First-principles data

When Ca₄PtGa₃ in Amm2 is calculated with DFT (r2SCAN), the magnetic moment is 0.0 μB/atom.
When the (101̄1) face of Pd₃Se₂ in R32 is calculated with the study of adsorption in HSE06 (starting from r2SCAN's structures), the adsorption energy of C by HSE06 is 3.793 eV, the adsorption energy of CH3 by HSE06 is 1.16 eV and the adsorption energy of C less that of CH3 by HSE06 is 2.63 eV.
When a neutral N vacancy in YZr5N4 in C2/m is calculated with DFT (r2SCAN), the change of the net moment by a vacancy is 0.00 μB.
We ran DFT (r2SCAN) on LiGdCu₂Sb₂ in P3m1 and found that its formation energy is -0.6 eV/atom.
We ran r2SCAN+rVV10 on Li₆MgGa₂ in R3̄m and found that its bulk modulus is 30 GPa.
We ran DFT (r2SCAN) on K₃VSe₄ in I4̄2m and found that its magnetic moment is 0.0 μB/atom.
When the (0 2 1) face of La₅Si₃ in C2/m is calculated with DFT (r2SCAN), the surface energy is 0.9 J/m2.
We ran DFT (r2SCAN) on Cd₁₅TcO₈Te₈ in C2 (remark: the magnetic order is undecided) and found that its largest atomic moment is 1.62 μB, its magnetisation is 0.05 T, its size of the spin polarisation at Fermi level is 59 % and its lead of parallel spins over the best other order is 0.0 meV per magnetic atom.
When a neutral oxygen vacancy (VO) in pyrophanite (MnTiO₃) (O-rich regime) is calculated with DFT (r2SCAN), the formation energy is 5.9 eV.
We ran DFT (r2SCAN) on Rb₃BAs₂ in C2/c and found that its shear modulus is 8 GPa and its Young's modulus is 20 GPa.
We ran DFT (r2SCAN) on BiGa₂Se₄ in P4/nnc and found that its volume is 28 Å³/atom.
We ran r2SCAN+rVV10 on Sr3Ni4As4 in Immm and found that its energy of the cheapest swap of two unlike atoms is 1.29 eV.
We ran HSEsol on VBe₈Sn₃Si₄P₁₆ in I4̄ and found that its volume is 18 Å³/atom.
We ran r2SCAN+rVV10 on CeAg3Te3 in R-3 and found that its theoretical band gap is 1.0 eV.
We ran r2SCAN, harmonic on YPt₂Zn₃ in P6/mmm and found that its lowest optical phonon at Γ (negative if imaginary) by r2SCAN is 79 cm⁻¹, its highest phonon at Γ without the LO shift by r2SCAN is 256 cm⁻¹, its lowest phonon among the waves that double the cell (negative if imaginary) by r2SCAN is 56 cm⁻¹, its most imaginary phonon (negative, or 0 if there is none) by r2SCAN is 0 cm⁻¹, its top of the phonon spectrum by r2SCAN is 260 cm⁻¹ and its mean phonon frequency by r2SCAN is 131 cm⁻¹.
When Rb₂NaInCl₆ in Fm3̄m is calculated with hybrid DFT (HSE06), the theoretical band gap is 4.6 eV.
We ran r2SCAN+rVV10 on the (101̄2) face of TiNbB₄ in P6/mmm and found that its surface energy is 2.8 J/m2.
When the (1 3 0) face of Ti₄CuO₂ in Cmcm is calculated with DFT (r2SCAN), the work function is 3.5 eV.
We ran DFT (r2SCAN) on In₄C₃ in R3̄m (without spin polarization) and found that its density is 6.93 g/cm³, its cohesive energy is 3.75 eV/atom and its states at Fermi level is 0.01 per eV per atom.
When Ag₂In₂Se₃S in C2 is calculated with hybrid DFT (HSE06), the theoretical band gap is 1.2 eV.
When inverse Heusler Mn₂CoSi is calculated with DFT (r2SCAN), the shear modulus is 117 GPa and the Young's modulus is 284 GPa.
We ran r2SCAN+D4 on Bi₄As₂Se₃ in P3̄m1 and found that its volume is 28 Å³/atom.
When PbPd₃P₁₆F₄₈ in I4̄m2 is calculated with r2SCAN+rVV10, the formation energy is -2.4 eV/atom.
We ran DFT (r2SCAN) on In₂AlP₃ in I4̄m2 and found that its formation energy is -0.5 eV/atom.
When Lu₂Ni₂Al in Immm is calculated with DFT (r2SCAN), the shear modulus is 46 GPa and the Young's modulus is 121 GPa.
When W3O8 in Pbam is calculated with hybrid DFT (HSE06), the theoretical band gap is 0.0 eV.
When CsSb₂F₇ in C2/c is calculated with r2SCAN+rVV10, the magnetic moment is 0.0 μB/atom.
When FePd₅ in Cmmm is calculated with DFT (r2SCAN), the largest atomic moment is 3.59 μB, the magnetisation is 0.70 T, the size of the spin polarisation at Fermi level is 66 % and the lead of parallel spins over the best other order is 72 meV per magnetic atom.
When interstitial H in AgZn3InS5 in P1 is calculated with the study of a defect (r2SCAN, against HSE06's band edges), the defect's formation energy in mid-gap, under the growth that favours it is 1.20 eV.
We ran DFT (r2SCAN) on MgPtBi in F4̄3m and found that its formation energy is -0.6 eV/atom.
Experiment gives AgInTe2 (I-42d) a volume of 33.02 Å³/atom (diffraction). We ran HSE06+D3 on AgInTe₂ in I4̄2d and found that its volume is 32 Å³/atom.
When orthorhombic Ca₃AsN is calculated with DFT (r2SCAN), the formation energy is -1.3 eV/atom.